First-principles data

Crystal  Space group  System  Functional  Remark  Result  experiment
orthorhombic BeBrI  Ima2, #46  -  r2SCAN+D3(BJ)  -  a-axis length 5.758 Å; unit-cell parameter b 5.949 Å; c-axis length 10.87 Å; D<sub>calc</sub> 3.849 g/cm^3; ⟨d<sub>NN</sub>⟩ 2.266 Å; minimum first-shell distance around I 2.415 Å  -
CdCl2-type nickel(II) iodide  R-3m, #166  -  r2SCAN+rVV10  -  largest on-site spin moment 1.352 μB  ordered moment = 1.6 μB (for Ni, 4.2 K, neutron diffraction)
orthorhombic Hf<sub>2</sub>O<sub>6</sub>PbSn  Amm2, #38  (010) biaxial strain, ε = +2%  LDA  -  volume 14.0 Å3/atom  -
demicheleite-(Br) (bismuth sulfobromide)  -  (010) plane strained biaxially by +2%, remaining dimensions unchanged  PBE+D3(BJ)  doubtful  hole effective mass (harmonic mean over directions) 1.087 m0  -